DFT results

compound, symmetry, case, lab value, theory, remark, result
RhU2C2, I4/mmm, -, -, MACE-MPA-0 (machine-learned potential), without LO-TO splitting, maximum zone-center phonon frequency (no LO-TO splitting) 486 cm-1
molybdenum(VI) sulfide, Pnma, +2.4% biaxial strain in the (001) plane, -, r2SCAN+rVV10, -, lattice parameter a 15.28 Å; lattice parameter b 4.525 Å; lattice constant c 5.833 Å; ρ 3.164 g/cm3; average nearest-neighbor distance 2.189 Å; minimum first-shell distance around S 2.100 Å
TaLuS4, P2/m, -, -, HSE06+D3(BJ), -, bulk modulus B 45 GPa
Cu2Au3, R-3m, -, -, LDA, -, DOS near EF (about ±0.2 eV) 0.284 states/eV per atom
magnesium metagermanate ilmenite, -, -, -, r2SCAN, -, CBM effective mass 0.36 m_0
HfCu2P2, P-3m1, -, -, optB88-vdW, -, DOS near EF (about ±0.2 eV) 0.124 states/eV per atom
NiCs2IClBr2, Pm, on the lattice of Cs2PtIClBr2, -, HSE06, -, θD from elastic constants 110.3 K
rhombohedral perovskite AlBiO3, -, +2% biaxial strain in the (10-10) plane, "unstrained AlBiO3 (R3c): a = 5.375, c = 13.391 Å (powder); unstrained AlBiO3 (perovskite, R3c): density 8.201 g/cm³ (from unit-cell volume)", HSE06, -, lattice constant c 13.62 Å; ρ 8.256 g/cm3; average nearest-neighbor distance 1.937 Å; minimum first-shell distance around Bi 2.223 Å; maximum distance from Bi to its first-shell neighbors 2.683 Å; strain perpendicular to the (10-10) plane -1.024 %
Bi2CuLiSe4, P2/m, -, -, PET-OMat-S (machine-learned potential), -, cell volume per atom 23.4 A^3/atom
Ag2PdSe, Cmcm, -, -, MACE-MPA-0 (machine-learned potential), without LO-TO splitting, maximum zone-center phonon frequency (no LO-TO splitting) 224 cm-1
ordered PbMgSe0.5Te1.5, P-4m2, -, -, HSE06, -, formation energy from the elements -0.69 eV atom⁻¹
Bi3SbV4O16, P2, -, -, vdW-DF-C09, doubtful, mh* (harmonic average over directions) 1.670 m_0
MgCd4Zn3Te8, P3m1, -, -, GW (G₀W₀@PBE), -, calculated energy band gap 1.56 eV
Mo3Ni2O8, P6_3mc, +1% biaxial strain in the (0001) plane, "unstrained Mo3Ni2O8 (hexagonal, polar honeycomb M2Mo3O8 type, P63mc): ordered moment 1.1 μB (single crystal, for Ni, 2 K, single-crystal neutron diffraction)", HSE06, doubtful: a label or description may not fit the structure that was computed, maximum local spin moment 1.724 μ_B
ScCdSbS, R3m, on the lattice of CdInSbS, -, PBEsol, -, average nearest-neighbor distance 2.574 Å; mean distance between the scandium site and the 4 closest atoms 2.699 Å
TiPt8, I4/mmm, +0.5% uniaxial strain along [001], unstrained TiPt8 (I4/mmm): volume 14.96 Å³/atom (diffraction), EAM (force field), -, cell volume per atom 15.2 A^3/atom